Crystal  Space group  Method  Theoretical band-gap energy [eV]  expt.
F2 O1 S1  #14  hybrid DFT (HSE06)  6.9  -
AgAuP3  C2/m  hybrid DFT (HSE06)  0.6  -
Ca2 Li1 P3 Zn2  #194  hybrid DFT (HSE06)  1.6  -
C13H12S2  #18  hybrid DFT (HSE06)  4.3  -
Cu3 O7 Pb1 Te1  #62  hybrid DFT (HSE06)  2.7  -
jacobsite (MnFe2O4)  -  hybrid DFT (HSE06)  1.6  MnFe2O4 (Fd-3m): band gap 1.5 eV (nanostructure, 6 nm, diffuse reflectance)
RbVP2O7  P21/c  hybrid DFT (HSE06)  3.2  -
As1 Br1 Ca1 Sr1  #160  r2SCAN+rVV10  1.7  -
LaSnOTe2  P4/nmm  hybrid DFT (HSE06)  0.0  -
Ba1 Br6 Cd1 K2  #146  hybrid DFT (HSE06)  4.8  -
As2 Hg1 K2 Na2  #166  hybrid DFT (HSE06)  1.4  -
Cs4 Ge2 O7 Zn1  #2  hybrid DFT (HSE06)  4.0  -